Calculated properties

## sulvanite copper niobium sulfide (P-43m, no. 215)
PBE results
shear modulus (Hill average): 25.94 GPa
Young's modulus (Hill average): 63.92 GPa
elastic constant C11: 93.12 GPa
elastic constant C12: 13.08 GPa
elastic constant C44: 19.27 GPa

## In4YAs3N8 (P3m1), on the lattice of In4YSc3N8
revTPSS results
density of states within about 0.4 eV of the Fermi level: 0.122 states/eV per atom

## SnPtS$_{4}$ (C2/m, no. 12)
PBE+D3(BJ) results
static permittivity: 15.4

## SnZrHfTe6 (P3m1, trigonal)
r2SCAN+D3(BJ) results
density: 6.748 g/cm³
mean distance to the nearest neighbour: 2.908 Å
lattice constant a: 4.021 Å
lattice constant c: 20.28 Å
mean distance from the Te site to its 3 nearest neighbours: 2.908 Å

## Tl4C3 (R-3m)
LDA results
density: 11.05 g/cm³
mean distance to the nearest neighbour: 2.284 Å
lattice constant a: 3.789 Å
lattice constant c: 30.96 Å
mean distance from the Tl site to its 4 nearest neighbours: 2.424 Å

## ordered Hf$_{0.5}$Ti$_{0.5}$Br$_{2.5}$Cl$_{1.5}$ (P1, no. 1), biaxially strained by +1.5% in the (001) plane
PBE+D3(BJ) results
volume: 29.7 Å³/atom

## Ge$_{2}$Y$_{2}$Te$_{5}$ (P-3m1, no. 164), biaxially strained by -1.5% in the (0001) plane
GLLB-SC results
calculated smallest direct gap: 1.555 eV

## GaAlAsSb (P3m1), +1% biaxial strain in the (0001) plane
PET-OMAD-S (machine-learned potential) results
lowest optical phonon at the zone centre (negative if imaginary): 51.84 cm⁻¹

## ordered Mg$_{0.5}$Zn$_{0.5}$SnO$_{3}$ (R3, no. 146)
PBEsol results
lattice constant a: 5.293 Å
lattice constant c: 14.10 Å
density: 6.161 g/cm³
mean distance to the nearest neighbour: 2.038 Å
shortest distance from Zn to its first shell of neighbours: 2.033 Å
longest distance from Zn to its first shell of neighbours: 2.033 Å

## ordered Ta$_{0.5}$Nb$_{0.5}$W (F-43m, no. 216)
PET-OMat-S (machine-learned potential) results
energy of formation: -0.05 eV/atom

## L10 NiFe, under uniaxial strain of -0.5% in the [100] direction
PBE results
lattice constant c: 3.585 Å
density: 8.435 g/cm³
mean distance to the nearest neighbour: 2.502 Å
shortest distance from Ni to its first shell of neighbours: 2.502 Å
longest distance from Ni to its first shell of neighbours: 2.522 Å
mean transverse strain: 0.118 %
measured: unstrained NiFe (tetrataenite, P4/mmm): density 8.275 g/cm³ (calculated from cell); unstrained NiFe (tetrataenite, tetraauricupride type, P4/mmm): a = 2.533, c = 3.582 Å (primitive tetragonal cell, Z=1)

## Zr3Ge3N8 (R3)
PBE results
remark: without LO-TO splitting
top optical phonon: 786 cm-1

## LuCu$_{4}$Al$_{8}$ (I4/mmm, no. 139), under biaxial strain of +1% in the (001) plane, other dimensions fixed
r2SCAN results
mean distance to the nearest neighbour: 2.622 Å
shortest distance from Al to its first shell of neighbours: 2.553 Å
longest distance from Al to its first shell of neighbours: 3.173 Å

## CdHgS2 (P3m1), on the lattice of CdHgSe2
HSE06+D3(BJ) results
calculated smallest direct gap: 0.952 eV

## dreyerite (bismuth orthovanadate), under uniaxial strain of -2.4% in the [110] direction
PBE results
volume: 14.7 Å³/atom
measured: unstrained BiVO4 (I41/amd): volume 14.63 Å³/atom (diffraction)

## Mg$_{5}$Cd$_{2}$O$_{7}$ (C2/m, no. 12)
SevenNet-0 (machine-learned potential) results
remark: without LO-TO splitting
top optical phonon: 548 cm-1

## WAlN$_{2}$ (P3m1, no. 156)
PBEsol results
density of states within about 0.2 eV of the Fermi level: 0.663 states/eV per atom
mean Fermi velocity: 2.474 10⁵ m/s

## Hf$_{2}$TiGeO$_{8}$ (Cm, no. 8)
PBEsol results
volume: 12.9 Å³/atom

## K3BiSbCl9 (P3m1)
PBE results
mean electron mass: 0.94 m_e

## Cd$_{6}$S$_{5}$Se (Cm, no. 8), biaxially strained by +3% in the (001) plane
PBEsol results
calculated smallest direct gap: 0.798 eV

## CuBiS2 (Pnma)
HSE06+D3(BJ) results
calculated band gap: 1.23 eV
measured: band gap 1.65 eV (approximate value)

## alpha-CsCl (Pm-3m)
AM05 results
calculated band gap: 5.35 eV
measured: band gap 8.2 eV

## Al2TaNbO8 (Cm), +1.5% biaxial strain in the (001) plane
HSE06@PBE results
calculated band gap: 5.57 eV

## CrFeB$_{8}$ (P2/m, no. 10), biaxially strained by +1.2% in the (001) plane
MACE-MPA-0 (machine-learned potential) results
energy relative to the unstrained cell: 3.292 meV/atom
mean in-plane stress, positive in tension: 5.911 GPa